Pd3B (space group Pnma) by r2SCAN => lattice constant a 5.477 Å, lattice constant b 7.645 Å, lattice constant c 4.856 Å [experiment: a = 5.464, b = 7.563, c = 4.851 Å (polycrystal, 293 K, Guinier powder X-ray diffraction, on the paper's own axes)]
CdGePAs (space group Cc), Se substituting for P, 1 in 8 by r2SCAN => lattice constant a 8.322 Å, lattice constant b 8.341 Å, lattice constant c 6.967 Å, mean distance from the doped site to its 4 nearest neighbours 2.635 Å, change in volume per atom 1.921 %
MgTiIrRh intermetallic (space group F-43m, No. 216), Fe(Rh) defect, 1 in 8 by r2SCAN => lattice constant a 6.136 Å, mean distance from the doped site to its 8 nearest neighbours 2.621 Å, change in volume per atom -0.640 %
ordered NbWS2.5Se1.5 (space group P1, No. 1) by r²SCAN+rVV10 => lattice constant a 3.301 Å, lattice constant b 5.722 Å, lattice constant c 13.00 Å